Calculations on LuAl3O6 (space group R-3) with PBE+D3(BJ) yield a mean electron mass of 0.39 electron masses.
As measured, KLuS2 (R-3m) has an optical gap of 4.03 eV (at room temperature, by photoluminescence excitation, on Eu-doped single-crystalline platelets). Calculations on KLuS₂ (space group R3̄m) (+3% (101̄0) biaxial strain) with r2SCAN+rVV10 yield a theoretical band gap of 2.57 eV.
With MACE-MPA-0 (machine-learned potential), we obtain for Na₄Au₃ (space group Cmmm) a bulk modulus of 23 GPa.
Calculations on TaNbC2 (space group P4/mmm) with PBEsol yield an elastic Debye temperature of 640.2 K.
Calculations on LiTiWO₅ (space group Amm2) (uniaxial [001] strain of +1.5%, laterally clamped) with PBE (remark: doubtful) yield a density of states within about 0.4 eV of the Fermi level of 0.298 states/eV per atom.
With MACE-MPA-0 (machine-learned potential), we obtain for LaScO₃ (space group R3̄c) an energy of formation of -3.66 eV per atom.
With PET-OMat-S (machine-learned potential), we obtain for ordered TiGe₀.₂₅Si₁.₇₅ (space group C2) (uniaxial [001] strain of +2.4%, laterally clamped) an energy relative to the unstrained cell of 8.626 meV/atom and a uniaxial stress, positive in tension of 7.588 GPa.
In the lab, unstrained Fe3PO7 (rhombohedral, non-centrosymmetric, R3m) shows an ordered moment of 4.3 μB (powder, for Fe). With PBE, we obtain for grattarolaite (Fe₃PO₇) (+1.2% (0001) biaxial strain) (remark: not the ground state) a largest spin moment on one atom of 3.995 μB, an energy relative to the unstrained cell of 1.556 meV/atom and a mean in-plane stress, positive in tension of 1.985 GPa.